According to PET-OMAD-S (machine-learned potential), MoVN<sub>2</sub> (P-6m2, No. 187) has a formation enthalpy of -1.01 eV atom⁻¹.
At the PET-OMat-S (machine-learned potential) level, EuBi2O4Br (P4/mmm) shows a volume of 18.5 Å^3/atom. Experimentally, it has a volume of 17.46 Å³/atom (diffraction).
At the DFT (PBEsol) level, Nb<sub>2</sub>HfPb<sub>3</sub>O<sub>9</sub> (Cmmm, No. 65) shows a volume of 13.4 Å^3/atom.
At the HSE06@PBE level, ZnSiN<sub>2</sub> (zinc silicon nitride) (P3m1, No. 156) (+1% axial strain in the [0001] direction) shows a calculated lowest direct bandgap of 2.187 eV.
At the GW (G₀W₀@PBEsol) level, half-Heusler HfNiSn (F-43m) (-1.5% uniaxial strain along [111]) shows a calculated lowest direct bandgap of 1.748 eV.
At the GW (G₀W₀@PBE) level, ordered Sc<sub>0.5</sub>In<sub>0.5</sub>N (P3m1, No. 156) ((0001) in-plane biaxial strain of -3%, no out-of-plane cell relaxation) shows a calculated band gap E<sub>g</sub> of 2.39 eV.
At the r2SCAN meta-GGA level, RbNi4In6 (P-6m2) (on the lattice of RbAu4In6) shows an average nearest-neighbor distance of 2.803 Å and a mean first-shell distance at the Ni site of 2.816 Å.
According to DFT-LDA, Zn<sub>2</sub>CaP<sub>2</sub> (P-3m1, No. 164) has a m<sub>h</sub>* (harmonic average over directions) of 0.206 m_e.
At the DFT-LDA level, NbTa<sub>2</sub>N<sub>3</sub> (Cm, No. 8) ((001) plane strained biaxially by -0.8%) shows a volume of 10.3 Å^3/atom.
At the SevenNet-l3i5+D3(BJ) (machine-learned potential) level, TiCa<sub>2</sub>SiO<sub>6</sub> (P4/mmm, No. 123) (-0.5% axial strain in the [110] direction) shows a volume of 10.4 Å^3/atom. In the lab, unstrained TiCa2SiO6 (Fm-3m) shows a volume of 10.17 Å³/atom (diffraction).
According to DFT (PBEsol), HfTi4N5 (I4/m) (-4.5% biaxial strain in the (100) plane) has a volume of 9.2 Å^3/atom.
At the DFT-LDA level, LiAlTi2O6 (Pmm2) (remark: doubtful) shows an average electron effective mass of 2.02 m_e.
According to r2SCAN meta-GGA, MnV<sub>2</sub>O<sub>3</sub>F<sub>3</sub> (Pmn2<sub>1</sub>, No. 31) has a largest single-site spin moment (m<sub>max</sub>) of 4.350 μB.
According to PBE0@PBE, ordered Ga<sub>0.5</sub>Al<sub>1.5</sub>O<sub>3</sub> (R-3, No. 148) (+3% axial strain in the [0001] direction) has a calculated lowest direct bandgap of 6.895 eV. In the lab, Ga0.5Al1.5O3 (alloy, R-3c) shows a band gap of 7.88 eV (film, XPS energy-loss onset).
According to DFT (PBEsol), BaLi2S2 (P-3m1) has a total (electronic + ionic) dielectric constant of 10.5.
According to WC, ordered Si<sub>0.75</sub>Ge<sub>0.25</sub>O<sub>2</sub> (C2, No. 5) (under +2.25% shear between [010] and [001]) has an average electron effective mass of 0.61 m_e.